Q: What does GFN1-xTB (tight binding) give for Pb3ZnSe4 (R-3m)?
A: The shear modulus (Hill average) is 18.50 GPa, the Young's modulus (Hill average) is 51.32 GPa, the elastic constant C11 is 96.06 GPa, the elastic constant C12 is 64.26 GPa, the elastic constant C13 is 64.02 GPa and the elastic constant C33 is 107.1 GPa.

Q: What does GW (G0W0 from PBE) give for wurtzite zinc telluride?
A: The calculated band gap is 2.28 eV.
When ZnTe (P63mc) is measured, the band gap is 2.3 eV (nanostructure, micro-photoluminescence of single nanowires at room temperature).

Task: estimate the DFT (PBEsol) result for NiTa₃Nb₂Ru₆ (P4mm).
Answer: lowest optical phonon at the zone centre (negative if imaginary) 41.62 cm⁻¹

Q: What does WC give for Zr₂Ru₃IrSi₂Ge (Amm2)?
A: The density of states within about 0.2 eV of the Fermi level is 0.532 states/eV per atom.

Task: estimate the DFT (PBEsol) result for a 2D sheet of SnMgSSe (strained +2.25% along both in-plane axes).
Answer: hole mass (harmonic mean over directions) 1.210 m_e, energy relative to the unstrained cell 9.456 meV/atom and mean in-plane stress, positive in tension 1.970 N/m

Q: What does DFT (PBEsol) give for Cs4HfO4 (C2/m)?
A: The formation energy is -1.74 eV/atom.

Task: estimate the OFR2 result for Sc3VRu4 (R-3m).
Answer: density of states within about 0.2 eV of the Fermi level 0.588 states/eV per atom

Task: estimate the DFT (r2SCAN) result for Ti₂NbVO₈ (P2/m).
Answer: largest spin moment on one atom 1.721 μB

Q: What does HISS give for C4H8N2S2 (C2/c) (at 2 GPa)?
A: The calculated band gap is 5.43 eV.

Task: estimate the DFT (r2SCAN) result for HfSnW₂O₁₀ (Cm).
Answer: density 7.276 g/cm³, mean distance to the nearest neighbour 1.890 Å, lattice constant a 7.601 Å, lattice constant b 7.598 Å, lattice constant c 6.559 Å and β of the conventional cell 96.28 °

Q: What does DFT (PBEsol) give for MnCoFe2Ni2 (P2/m)?
A: The volume is 10.5 Å³/atom.

Q: What does DFT (PBEsol) give for RhNi₄ (I4/mmm)?
A: The bulk modulus is 232 GPa.